Computed values

| Formula | Space group | System | Functional | Remark | Calculated band gap Eg [eV] | expt. |
|---|---|---|---|---|---|---|
| CuCrTeO6 | Pnn2 | - | HSE06 | - | 0.97 | - |
| hexagonal antiperovskite Ba3SbN | P63/mmc | - | r2SCAN+rVV10 | - | 1.05 | - |
| ZnIn2SnN4 | I-42m | - | HSE06 | - | 0.80 | - |
| PrCuAl3 | I4mm | - | r²SCAN | 4f levels left out | 0.00 | - |
| Cd2ZnSe3 | Cmc21 | - | HSE06+D3 | - | 1.88 | Cd2ZnSe3 (alloy, P63mc): band gap = 1.99 eV (295 K, photoluminescence) |
| orthorhombic yttrium chromite | - | - | HSE06 | - | 4.43 | - |
| Sr2OTe | P4/nmm | - | HSE06 | - | 2.80 | - |
| Gd3ReO7 | Cmcm | - | r²SCAN | - | 0.42 | - |
| In3AlN4 | I-42m | - | HSE06 | - | 1.48 | - |
| CaMgB2O5 | P21/c | - | HSE06 | - | 7.36 | - |
| ZnIn2SnP4 | I-42m | - | HSE06 | - | 1.46 | - |
| Ti4PdCu | P4/mmm | - | r²SCAN | - | 0.00 | - |
| RbK2Au3Sb2 | R-3m | - | HSE06 | - | 1.38 | - |
| VBO4 | I-4 | - | HSE06 | - | 4.54 | - |
| Rb2HgSnTe4 | I-42m | - | DD-RSH-CAM with spin-orbit coupling | - | 1.44 | - |
| Mn6Co5Ge | Cmmm | - | r²SCAN | - | 0.00 | - |
| Ba8Bi4O17 | Cm | - | HSE06 | - | 1.90 | - |
| tetragonal barium peroxide | - | - | r²SCAN | - | 2.71 | - |
| Rb2VO3 | Cmce | - | HSE06 | - | 2.79 | - |
| RuSi2 | Cmce | start: r²SCAN | GW (G0W0 from r2SCAN) | - | 1.01 | - |
| Ti3Al5 | Pmmm | - | r²SCAN | - | 0.00 | - |
| AlTeI | Pnnm | - | HSE06 | - | 3.10 | - |
| Y3GaTe2 | Immm | - | HSE06 | - | 0.00 | - |
| BaBS3 | P1 | - | r2SCAN+rVV10 | - | 1.86 | - |
| Na3BP2 | P21/c | - | HSE06 | - | 2.66 | - |
| Ca3Sn2O7 | Cmcm | - | HSE06 | - | 4.23 | - |
| lithium ditungstate (Li2W2O7) | P-1 | - | HSE06 | - | 5.10 | band gap = 4.03 eV (powder, UV-Vis diffuse reflectance) |
| double perovskite Ca2ScTaO6 | - | - | HSE06 | - | 5.46 | - |
| Ag2CdGeSe4 | Pc | - | HSE06 | - | 1.27 | - |
| Sr(SH)I | P21/m | - | HSE06 | - | 4.53 | - |
| Cu4ZnAl | P3m1 | - | r²SCAN | - | 0.00 | - |
| BaCaPb | Pnma | - | HSE06 | - | 0.59 | - |